DFT results

formula & symmetry & system & experiment & theory & remark & result \\
\hline
In2GaN3 & P-3m1 & at 10 GPa & - & r2SCAN & - & calculated E$_{g}$ (direct) 1.467 eV \\
AuPdCuSn & I$\bar{4}$m2, no. 119 & - & - & r2SCAN+SOC & - & calculated VBM–CBM gap 0.00 eV \\
CaF2-type NiSi$_{2}$ & - & uniaxial [110] strain of +3%, laterally clamped & - & LDA & - & density of states within about 0.2 eV of the Fermi energy 0.307 states/eV per atom; mean Fermi velocity ⟨v$_{F}$⟩ 6.699 10⁵ m/s \\
NbW2C2N & Amm2 & - & - & PBEsol & - & wavenumber of the lowest-lying optical phonon at the Brillouin zone centre (negative if imaginary) 195.7 cm⁻¹ \\
SnSiS$_{4}$ & I$\bar{4}$, no. 82 & - & - & PBEsol & - & Debye characteristic temperature from elastic data 225.1 K \\
1T-HfSe2 & P-3m1 & - & a = 3.742, c = 6.16 Å, density 7.46 g/cm³ & r2SCAN+D3(BJ) & - & lattice parameter along the a axis 3.744 Å; c 6.199 Å; crystallographic density D$_{x}$ 7.425 g/cm^3; mean nearest-neighbour (NN) spacing 2.662 Å; shortest center-to-vertex distance in the Se coordination polyhedron 2.662 Å; longest Se bond length in the first coordination shell 2.662 Å \\
Ba4SeTe3 & Pmmm & - & - & MACE-MPA-0 (machine-learned potential) & - & shear modulus (VRH average) 19.13 GPa; Young's modulus (Voigt–Reuss–Hill average) 47.57 GPa; VRH Poisson's ratio 0.243; v$_{L}$ (polycrystal) 3.383 km/s; v$_{t}$ (polycrystal) 1.970 km/s; Debye characteristic temperature from elastic data 186.3 K \\
VPt$_{3}$ & Pm$\bar{3}$m, no. 221 & - & VPt3 (phase not stated): ordered moment 1 μB (for V, 1.7 K, atomically ordered) & LAK & - & density of states within about 0.2 eV of the Fermi energy 0.822 states/eV per atom; mean Fermi velocity ⟨v$_{F}$⟩ 3.145 10⁵ m/s; spin polarization near E$_{F}$ 43.37 %; largest local magnetic moment (spin contribution) 1.736 Bohr magnetons \\
BeO & P6$_{3}$/m, no. 176 & under 6 GPa & BeO (P63mc) at ambient pressure: thermal conductivity 272 W/(m K) (ceramic, 300 K, 2% porosity), thermal conductivity 250 W/(m K) (substrate); BeO (bromellite, P63mc) at ambient pressure: thermal conductivity 370 W/(m K) (in the basal plane) & PET-OMat-S+D3(BJ) (machine-learned potential) & - & lattice thermal conductivity (κ$_{xx}$ + κ$_{yy}$ + κ$_{zz}$)/3 at 300 K 105.6 W/m·K; in-plane (⊥ c) lattice thermal conductivity at 300 K 68.23 W/m·K; κ$_{ph}$ ∥ c at 300 K 180.5 W/m·K; isotropic average of the lattice thermal conductivity tensor at 300 K in the absence of isotopic disorder 106.1 W/m·K \\
BiPS & P1, no. 1 & - & - & r2SCAN+D3(BJ) & doubtful: the cells may differ in a second way, such as a distortion that only some of them made, so their differences needn't come from the stated change & cell volume per atom 25.4 Å³/atom \\
Ni2GaAl & P4/mmm & - & - & r2SCAN & - & bulk modulus B$_{0}$ 178 GPa \\
HfTi$_{2}$WN$_{4}$ & Pmm2, no. 25 & - & - & PBEsol & - & wavenumber of the lowest-lying optical phonon at the Brillouin zone centre (negative if imaginary) 140.8 cm⁻¹; λ 0.425; mean free path l$_{e}$ of conduction electrons at 300 K 4.693 nm \\
MoVSe$_{4}$ & P$\bar{6}$m2, no. 187 & keeping the MoVS$_{4}$ lattice & - & PBEsol & - & density of states within about 0.2 eV of the Fermi energy 0.357 states/eV per atom; spin polarization near E$_{F}$ -9.20 %; largest local magnetic moment (spin contribution) 0.830 Bohr magnetons \\
SiC & Cmmm, no. 65 & under 9 GPa & - & BEEF-vdW & - & wavenumber of the lowest-lying optical phonon at the Brillouin zone centre (negative if imaginary) 240.2 cm⁻¹ \\
InGaB$_{2}$P$_{4}$ & Amm2, no. 38 & - & - & r2SCAN & - & calculated VBM–CBM gap 0.35 eV \\
V$_{2}$S$_{3}$Te & P3m1, no. 156 & - & - & LDA & doubtful & cell volume per atom 17.7 Å³/atom \\
Ba$_{3}$InO & Pm$\bar{3}$m, no. 221 & - & - & HSE12s+SOC & - & calculated VBM–CBM gap 0.00 eV \\
Zr2Sn & I4/mmm & - & - & r2SCAN & - & enthalpy of formation -0.47 eV atom⁻¹ \\
Bi$_{2}$TaNbO$_{8}$ & C2, no. 5 & - & - & r2SCAN & - & cell volume per atom 13.2 Å³/atom \\
CdHg$_{2}$SeTe$_{2}$ & I$\bar{4}$m2, no. 119 & - & - & HSE06 & - & calculated VBM–CBM gap 0.35 eV \\
Ba$_{2}$AgCu & R3m, no. 160 & - & - & BEEF-vdW & without LO-TO splitting & top zone-centre optical mode 130 cm⁻¹ \\
ZrNb$_{2}$Pd$_{3}$Zn$_{6}$ & Imm2, no. 44 & - & - & TM & - & density of states within about 0.4 eV of the Fermi energy 0.393 states/eV per atom \\
KIF & I4/mmm, no. 139 & - & - & PBEsol & - & cell volume per atom 27.2 Å³/atom \\
Mn$_{2}$AlPd$_{9}$ & P$\bar{3}$m1, no. 164 & - & - & LDA & - & net spin moment 0.68 μB/atom \\
NiAs-type IrSn & P6$_{3}$/mmc, no. 194 & under 6 GPa & IrSn (P63/mmc) at ambient pressure: volume 19.05 Å³/atom (diffraction) & HSE06 & - & cell volume per atom 18.6 Å³/atom \\
CaPdGa$_{2}$Sn & Fmm2, no. 42 & - & - & HSE06 & - & cell volume per atom 21.2 Å³/atom \\
Li2SrGeSe2S2 & Fmm2 & - & - & DSH & - & calculated VBM–CBM gap 3.59 eV \\
AlB$_{2}$N$_{3}$ & P$\bar{4}$m2, no. 115 & biaxially strained by +1% in the (001) plane & - & PBEsol & without LO-TO splitting & top zone-centre optical mode 1135 cm⁻¹ \\
Cs$_{2}$HgSe & Fm$\bar{3}$m, no. 225 & - & - & PBEsol & - & conduction-band effective mass 0.28 mₑ \\
BiSBr & P21/m & - & BiSBr (Pnma): smallest direct gap 2.03 eV (film, photothermal deflection spectroscopy) & rVV10 & - & calculated E$_{g}$ (direct) 1.502 eV \\
Ga$_{3}$Al$_{2}$P$_{3}$Sb$_{2}$ & Imm2, no. 44 & biaxially strained by -1% in the (001) plane & - & r2SCAN & - & longest Sb bond length in the first coordination shell 2.642 Å; perpendicular strain ε$_{⊥}$ along the (001) normal 0.903 % \\
YZnSn$_{2}$ & P4/nmm, no. 129 & +1% equibiaxial strain in (001), other strain components zero & - & MACE-MPA-0 (machine-learned potential) & - & E(ε) − E(0) 2.286 meV/atom; ⟨σ$_{∥}$⟩ (tension positive) 1.509 GPa \\